Calculated properties

DFT-PBEsol predicts that a MgCdZn3Se5(11-20) slab in #160 (4.1 Å thick layer) has a calculated direct band gap of 2.466 eV.
HSE06@PBE gives a cubic strontium chloride(110) slab (22.0 Å thick layer) a calculated direct band gap of 5.873 eV. When bulk SrCl2 (Fm-3m) is measured, the band gap is 7.5 eV (Cl K and L2).
PBE+U gives a TiIrO4(010) slab in #14 (9.7 Å thick layer) (remark: doubtful: the gap is so narrow that the bands may be crossed or inverted) a calculated direct band gap of 0.113 eV.
HSE06@PBE gives an alpha-cesium perrhenate(001) slab in #141 (14.7 Å thick layer) a calculated direct band gap of 5.889 eV.
DFT-r2SCAN predicts that KCaCO3F in P-6m2 has a calculated direct band gap of 4.977 eV.
HSE06@PBE gives Bi2O2Se in I4/mmm a calculated direct band gap of 2.056 eV.
DFT-r2SCAN predicts that the (100) surface of Y2Si3N4O3 in P-421m (7.6 Å film) has a calculated direct band gap of 1.813 eV.
DFT-PBE predicts that an alpha-beryllium oxide(10-10) slab (9.3 Å thick layer) has a calculated direct band gap of 5.714 eV. In experiments on bulk BeO (P63mc), the band gap is 10.59 eV (ground-state structure, not zinc-blende).
optB88-vdW predicts that a BaHfN2(11-20) slab in #160 (7.3 Å thick layer) has a calculated direct band gap of 0.545 eV. Experiment gives bulk BaHfN2 (P4/nmm) a smallest direct gap of 2.18 eV (298 K, diffuse reflectance).
PBE0@PBE predicts that a potassium trisulfide(100) slab in #36 (7.1 Å thick layer) has a calculated direct band gap of 3.518 eV.
DFT-PBEsol predicts that a Sr2HfZrO6(100) slab in #87 (5.7 Å thick layer) has a calculated direct band gap of 3.883 eV.
DFT-HSE06 gives InAlPAs in #160 a calculated direct band gap of 2.240 eV.
HSE06@PBE predicts that a zincblende boron nitride(110) slab (3.8 Å thick layer) has a calculated direct band gap of 2.142 eV. As measured, BN (hexagonal (layered), P63/mmc) has a smallest direct gap of 6.42 eV (film, 300 K, photocurrent excitation spectroscopy).
HSE03 gives a NaCl-type silver chloride(001) slab (5.4 Å thick layer) a calculated direct band gap of 3.530 eV. Experimentally, bulk AgCl (Fm-3m) has a smallest direct gap of 5.15 eV.
PBEsol+D3(BJ) gives the (001) surface of NaMgF3 in Pnma (10.7 Å film) a calculated direct band gap of 5.995 eV.
rev-vdW-DF2 predicts that a sheet of 2H-molybdenum ditelluride in #194 (3 ML) has a calculated direct band gap of 1.033 eV. As measured, MoTe2 (P63/mmc) has a smallest direct gap of 1.06 eV (roughly, as the A exciton's energy, at an unstated temperature, by spectroscopic ellipsometry, on exfoliated multilayer flakes).
PBE+D3(BJ) gives a sheet of SrBi2O4 in #12 (layer count 1) a calculated direct band gap of 3.128 eV.
HSE06@PBE predicts that lanthanum lutetium oxide in #11 has a calculated direct band gap of 6.022 eV. Experiment gives LaLuO3 (perovskite, Pnma) an optical gap of 5.6 eV.
LAK predicts that the (10-11) surface of R8 Si in R-3 (5.8 Å film, hydrogen-capped) has a calculated direct band gap of 1.997 eV. Measurements on bulk Si (Fd-3m) find a smallest direct gap of 3.4 eV (298 K, at Γ).
DFT-HSE06 predicts that a sheet of AgInI4 in #10 (2 ML) has a calculated direct band gap of 1.647 eV.
PBE0@PBE predicts that a sheet of tin monoxide in #31 (2 ML) has a calculated direct band gap of 3.836 eV. Experiment gives bulk SnO (P4/nmm) a smallest direct gap of 2.27 eV.
DFT-r2SCAN gives a hexagonal sodium antimonide(0001) slab in #194 (14.2 Å thick layer) a calculated direct band gap of 1.044 eV. As measured, bulk Na3Sb (α, P63/mmc) has a band gap of 1.1 eV.
r²SCAN0 gives a Pb4S2SeTe(11-20) slab in #160 (11.0 Å thick layer) a calculated direct band gap of 2.102 eV.
TPSS gives a sheet of InGaSe2 in #160 (3 ML) a calculated direct band gap of 0.948 eV.